[revPBE+D3] calcite-type GaBO3: formation energy = -2.08 eV/atom
[optB86b-vdW] NiWO4 [P2/c]: Ni spin moment = 1.47 μB; vs experiment: ordered moment 2.25 μB (single crystal, for Ni, single-crystal neutron diffraction)
[r2SCAN0] orthorhombic Ba2SiO4: formation energy = -3.31 eV/atom; vs experiment: formation enthalpy -549.03 kcal/mol (298 K)
[revPBE] demicheleite-(I) (BiSI) [Pnma] (remark: it relaxed far from the starting structure): lattice constant a = 11.638 Å, lattice parameter b = 4.324 Å, c lattice constant = 12.546 Å; vs experiment: a = 8.513, b = 4.176, c = 10.262 Å (powder X-ray diffraction, on the paper's own axes)
[r2SCANh] hexagonal AuYGe [P63mc]: volume per atom = 20.8 Å³ per atom; vs experiment: volume 20.52 Å³/atom (diffraction)
[PBE] wurtz-stannite ZnCu2SiS4: volume per atom = 18.4 Å³ per atom; vs experiment: volume 18.26 Å³/atom (296 K, diffraction)
[r2SCAN+D3] ferroelectric LiTaO3 [R3c]: speed of sound for longitudinal waves = 5.93 km s⁻¹, speed of sound (shear) = 3.56 km s⁻¹, characteristic Debye temperature Θ = 537 K; vs experiment: longitudinal speed of sound 6.2 km/s (single crystal), transverse speed of sound 3.6 km/s, Debye temperature 452 K (single crystal, diffraction)
[vdW-DF2] fluorite EuF2: Eu spin moment = 6.73 μB
[B3LYP] wurtzite BeO [P63mc]: elastic stiffness constant C33 = 494 GPa, elastic stiffness constant C44 = 151 GPa, elastic stiffness constant C66 = 171 GPa; vs experiment: C33 490 GPa (from X-ray data), C44 152 GPa (wurtzite (bromellite)), C66 163 GPa (single crystal)
[PBE+D3] NaSc(SeO3)2 [Pnma]: calculated E_g^dir = 3.90 eV; vs experiment: optical gap 5.5 eV (298 K, UV-vis diffuse reflectance)
[MACE-MPA-0 (a learned potential that was trained on PBE), at its own relaxed structure and not DFT's] anti-CdCl2-type Y2C: formation energy = -0.29 eV/atom
[r2SCAN+D3] hexagonal La2O3: calculated energy gap = 4.23 eV; vs experiment: band gap 5.5 eV
[AM05] 1T-VSe2 (remark: it relaxed far from the starting structure): volume per atom = 22.7 Å³ per atom
[r2SCAN] monoclinic SnTl2S3 [C2/m]: formation energy = -0.50 eV/atom
[HSE06+D3] orthorhombic BiPS4 [Ibca]: calculated energy gap = 2.27 eV
[r2SCAN+rVV10] β-Nb3Br8 (remark: the highest polar mode's): Γ-point TO mode frequency = 302 1/cm
[r2SCAN] Ni2ZrSn [Fm-3m]: crystal cohesive energy = 5.03 eV/atom
[SCAN] NdAlGe [I41md]: formation energy = -0.77 eV/atom
[r2SCAN] post-perovskite PtCaO3: formation energy = -1.80 eV/atom
[PBE0] Bi12TiO20 [I23]: isotropic shear modulus = 27.5 GPa, E (polycrystalline average) = 70.9 GPa, isotropic Poisson ratio ν = 0.291, elastic stiffness constant C11 = 119 GPa, elastic stiffness constant C12 = 25.4 GPa, elastic stiffness constant C13 = 25.4 GPa; vs experiment: C11 112 GPa (295 K, piezoelectric resonance), C12 26 GPa (295 K, piezoelectric resonance)
[r2SCANh] half-Heusler NiMnSb [F-43m]: calculated energy gap = 0.00 eV; vs experiment: band gap 0 eV (C1_b half-Heusler, metallic, no gap)
[HLE17] monoclinic Nb3Se5Cl7 [P21/m], cell and ions relaxed in r2SCAN+rVV10: calculated E_g^dir = 1.23 eV; vs experiment: band gap 1.49 eV (monoclinic, 300 K)
[RPBE] pyrite-type RuS2 [Pa-3]: lattice constant a = 5.683 Å; vs experiment: a = 5.6 Å (pyrite, 298 K, X-ray diffraction)
[rVV10] marcasite FeTe2: magnetic moment = 0.00 μ_B/atom